TASK run on Br6 Hf1 Rb2 (#87) (remark: doubtful) finished: electron effective mass = 1.81 m_0
HSE06 run on MnP-type nickel monosilicide, +1.5% uniaxial strain along [010] finished: V/N = 12 Å³/atom; vs observed: unstrained NiSi (Pnma): volume = 12.15 Å³/atom (diffraction)
PBEsol run on RhAg4 (I4/m) finished: stiffness matrix element C33 = 179.2 GPa, stiffness matrix element C44 = 64.56 GPa, max. Γ phonon freq. (computed cell) = 181.3 1/cm, Poisson's ratio (Voigt–Reuss–Hill average) = 0.356, polycrystalline longitudinal sound velocity = 4.281 km/s, transverse sound velocity vt of the polycrystalline aggregate = 2.024 km/s
r2SCAN run on MgHgTe2 (C2/m) finished: V/N = 32 Å³/atom
HSEsol run on 2H-metallic silver, +2% biaxial strain in the (11-20) plane, other dimensions held finished: lowest zone-center optical phonon frequency (negative if imaginary) = 65.23 1/cm
r2SCAN run on Ge1 Pd2 (#129) finished: electronic DOS in a window of about ±0.4 eV centered on the Fermi energy = 0.198 states/eV per atom, max. Γ phonon freq. (computed cell) = 277.4 1/cm
HSE06 run on Al3 Cu1 Ru2 (#38) finished: formation energy from the elements = -0.5 eV atom⁻¹
PBEsol run on Ba1 Cd1 In3 (#107) finished: bulk resistivity at room temperature = 22 μΩ cm